DFT results

| formula | symmetry | case | method | remark | result | experiment |
|---|---|---|---|---|---|---|
| HfNb3N4 | Pmm2 | - | DFT-PBEsol | - | Debye temperature Θ_D from the average sound velocity 660.9 K | - |
| cubic Ba2CrSbO6 | Fm-3m | under biaxial strain of +1.5% in the (111) plane | TASK | - | net spin moment 0.30 μB/atom | - |
| B7N6Sb | R3m | - | DFT-r2SCAN | - | volume per atom 7.7 A^3/atom | - |
| PbSnSSe | R3m | +1.6% uniaxial strain along [1-100] | DFT-r2SCAN | - | volume per atom 27.3 A^3/atom | - |
| orthorhombic titanium vanadium tungsten nitride (TiVW2N2) | Imm2 | - | DFT (LDA) | - | formation energy per atom -0.93 eV/atom | - |
| tetragonal La2RhNiB2N2 | P-4m2 | - | HISS+SOC | - | volume per atom 13.3 A^3/atom | - |
| monoclinic KCd2InTe3Se | Cm | - | DFT-PBEsol | - | bulk modulus B_0 20 GPa | - |
| hexagonal Ba-Ga compound BaGa5 | P6/mmm | - | DFT-PBEsol | - | bulk modulus B_0 47 GPa | - |
| moganite (silica) | - | - | DFT-r2SCAN | - | formation energy per atom -3.02 eV/atom | SiO2 (phase not stated): formation enthalpy = -3.15 eV/atom (298 K, crystalline) |
| rhombohedral gold aluminum sulfide (AuAlS2) | R-3m | - | DFT-r2SCAN | - | volume per atom 19.4 A^3/atom | - |
| Au4In7Sb | P-43m | - | DFT-r2SCAN | - | formation energy per atom -0.27 eV/atom | - |
| monoclinic SrN3Br | P21/m | - | DFT-r2SCAN | - | lowest ω_opt(Γ) (< 0 if imaginary) 75.22 cm⁻¹; average high-frequency dielectric constant 3.227; polarization-averaged long-wavelength refractive index 1.796 | - |
| SrMgS2O8 | R-3 | +3% biaxial strain in the (0001) plane | HISS | - | lowest ω_opt(Γ) (< 0 if imaginary) 67.52 cm⁻¹ | - |
| Mg4Cl3FAt4 | I-42m | - | r²SCAN+D3(BJ) | - | hole effective mass m_h* harmonically averaged over directions 1.066 m_e | - |
| monoclinic CaMnS2O8 | C2/m | keeping the CaCoS2O8 lattice | B3LYP | without LO-TO splitting | ω_max(Γ) 1246 cm⁻¹ | - |
| Ta3Mo4 | R3m | - | DFT-r2SCAN | - | electron-phonon resistivity at 300 K 6.3 μΩ-cm | - |
| delafossite PdCoO2 | R-3m | - | DFT-r2SCAN | - | lowest ω_opt(Γ) (< 0 if imaginary) 162.2 cm⁻¹ | - |
| tetragonal W-Mo-Ru compound W3Mo2Ru | P4/mmm | - | optB88-vdW | - | volume per atom 15.7 A^3/atom | - |
| ScAuGe | P63mc | +0.5% uniaxial strain along [11-20] | MACE-MPA-0 (machine-learned potential) | - | strain energy 0.141 meV atom⁻¹; uniaxial stress (+ tensile, − compressive) 0.481 GPa | - |
| tetragonal Cs2KZrOH5 | I4mm | -0.5% [100] uniaxial strain | TASK | - | calculated direct gap E_g,dir 3.797 eV | - |
| tetragonal Ti-Mo-Ru compound TiMo2Ru3 | P4/mmm | - | r²SCAN+SOC | - | formation energy per atom -0.14 eV/atom | - |
| cubic perovskite BaOsO3 | - | external pressure of 16 GPa | DFT-HSE06 | - | lowest ω_opt(Γ) (< 0 if imaginary) 145.0 cm⁻¹ | - |
| orthorhombic Zr-Ir-Cu compound ZrIrCu | Cmcm | - | PET-OMAD-S (machine-learned potential) | - | formation energy per atom -0.59 eV/atom | - |
| TiAl3-type Pd3In | - | - | DFT-r2SCAN | - | lattice parameter a 4.124 Å; lattice constant c 7.522 Å; theoretical density 11.27 g/cm3; mean nearest-neighbour (NN) spacing 2.791 Å; d_min(In–first shell) 2.791 Å; longest In bond length in the first coordination shell 2.916 Å | a = 4.1, c = 7.476 Å |
| monoclinic YCuSnSe2S | Cc | - | DFT-PBEsol | - | theoretical density 5.723 g/cm3; mean nearest-neighbour (NN) spacing 2.485 Å; lattice parameter a 3.947 Å; cell length b 13.03 Å; lattice constant c 10.40 Å; ∠(a, c) of the conventional cell 90.00 ° | - |
| InGa5Sb6 | R3 | -2% biaxial strain in the (0001) plane | DFT-r2SCAN | - | lowest ω_opt(Γ) (< 0 if imaginary) 38.99 cm⁻¹ | - |
| trigonal tungsten molybdenum nitride (W3MoN4) | P3m1 | - | vdW-DF2 | - | calculated electronic band gap 0.00 eV | - |
| rhombohedral sulfur | R-3 | - | SevenNet-l3i5+D3(BJ) (machine-learned potential) | doubtful: it relaxed to a cell whose proportions differ from the given one's by over 8%; without LO-TO splitting | ω_max(Γ) 477 cm⁻¹ | highest zone-centre phonon = 471 cm⁻¹ (183 K, Raman) |
| trigonal Al8P4As3Sb | P3m1 | - | PET-MAD-S 1.6+D3(BJ) (machine-learned potential) | - | volume per atom 22.1 A^3/atom | - |
| trigonal thallium magnesium scandium chloride (TlMgScCl6) | P312 | - | PET-OMat-S (machine-learned potential) | - | C44 6.35 GPa; VRH Poisson's ratio 0.315; longitudinal sound velocity v_l (polycrystalline) 3.065 km s⁻¹; polycrystalline transverse sound velocity 1.594 km s⁻¹; Debye temperature Θ_D from the average sound velocity 171.2 K | - |
| orthorhombic hafnium vanadium oxide (HfV2O) | Cmmm | - | DFT-PBEsol | - | volume per atom 12.9 A^3/atom | - |
| ZnAsTe | Pmn21 | on the lattice of CoAsTe | DFT-HSE06 | - | average DOS within approximately ±0.2 eV of the Fermi level 0.347 states/eV per atom | - |